Computed values

derived from a calculation of effective masses (r2SCAN on HSE06+D3's structure, without spin-orbit coupling) run on LaHgI5 in Cm finished: electron mass in the lightest direction within the layers in r2SCAN = 0.45 mₑ, ratio of the heaviest to the lightest electron mass within the layers in r2SCAN = 43.9
DFT (PBEsol) run on NiCu4Al2 in R-3m, wavelength: 800, thickness: 10 finished: least plasma energy over polarisations = 7.02 eV, ratio of the second-greatest to the greatest of the three principal plasma energies = 1, reflectance at 800 nm = 84 %, plasmonic quality −ε1/ε2 at 800 nm = 2.37, lightness L* = 76, redness a* = 9
hybrid DFT (HSE06) run on GeSi2O6 in P21/c finished: theoretical least direct gap = 6.54 eV
r2SCAN+rVV10 run on LiZnPS4 in I-4 finished: density = 2.79 g/cm³, energy above competing phases = 12 meV/atom, cohesive energy = 3.51 eV/atom
DFT (r2SCAN) run on Lu5YNiCu3 in Cm finished: formation energy = -0.24 eV per atom
DFT (PBEsol) run on Yb2InPb2 in Cmmm finished: mean linear thermal expansion at 300 K in the full quasi-harmonic approximation by PBEsol = 25.1 10⁻⁶/K, share of the other modes' expansion at 300 K that stiffening modes cancel, by PBEsol = 0.0 %, product of the bulk modulus at 0 K and the squared mean linear expansion at 300 K by PBEsol = 21.5 J/(m³ K²)
DFT (r2SCAN) run on LaGaSe2 in R-3m finished: electronic permittivity = 7.97, lowest optical vibration at Γ = 43 cm⁻¹, highest vibration at Γ, with the longitudinal shift = 190 cm⁻¹, mean frequency of the polar vibrations = 59 cm⁻¹
DFT (PBE) run on CsCl-type Mg0.5Hg0.5 finished: density = 8.70 g/cm³, energy above competing phases = -48 meV/atom, cohesive energy = 1.07 eV/atom, states at Fermi level = 0.35 per eV per atom
DFT (r2SCAN) run on CrOsAs4 in P2/m finished: hole mass in the heaviest direction = 2.78 mₑ, holes' distance to the next band at their edge = 0.73 eV, electrons' least distance to the next band, among the states near their edge = 0.02 eV, holes' least distance to the next band, among the states near their edge = 0.51 eV
DFT (r2SCAN) run on Pb2HgBr6 in R-3 finished: density-of-states mass of the electrons = 3.75 mₑ, electron mass in the lightest direction = 1.99 mₑ, electron mass in the heaviest direction = 5.65 mₑ, electrons' distance to the next band at their edge = 1.07 eV, density-of-states mass of the holes = 7.21 mₑ, hole mass in the lightest direction = 2.03 mₑ
r2SCAN+rVV10 run on cesium tetrachlorogallate in Pnma finished: volume = 31.4 Å³ per atom; vs expt.: volume = 32.73 Å³/atom (diffraction)
DFT (r2SCAN) run on Ca7Mg5Te4O24 in R3 finished: formation energy = -2.49 eV per atom